compound, space group, system, method, atomic volume [Å^3/atom], experiment
SiO2, P3221, at 9 GPa, BKS (force field), 11, SiO2 (P3221) at ambient pressure: volume 12.54 Å³/atom (diffraction)
Cs6OBr4, No. 167, -, PET-OMAD-S (machine-learned potential), 41, -
VReSe4, No. 187, under 6 GPa pressure, rev-vdW-DF2, 18, -
IrCuAl2, No. 123, under 2 GPa pressure, PBEsol, 13, -
Ga2AlPAs2, No. 5, +1.5% (001) biaxial strain, PBEsol, 22, -
W2Mo5N7, No. 187, -, r2SCAN, 10, -
SnPtTe4, No. 10, uniaxial [010] strain of -2.4%, PBEsol, 27, -
Hf3V2Sn3, No. 193, -, PBE, 20, -
TaHg2, Cmmm, -, PBEsol, 19, -
SiC (carborundum), No. 166, -, MACE-MPA-0 (machine-learned potential), 11, "SiC (24-layer polytype, R3m): volume 10.37 Å³/atom (diffraction)"
PtAgCuAl, No. 47, -, PET-OMat-S (machine-learned potential), 15, -
SnGeO2, Cmc21, at 1.5 GPa, rev-vdW-DF2, 16, -